DFT results

At the r²SCAN level, Y2Zr2GeSi in P4mm shows a volume of 23.0 A^3/atom.
Measurements on Mg3BN3 (P63/mmc) find a volume of 12.46 Å³/atom (diffraction). At the AM05 level, hexagonal magnesium boronitride in P6<sub>3</sub>/mmc, No. 194 shows a volume of 12.4 A^3/atom.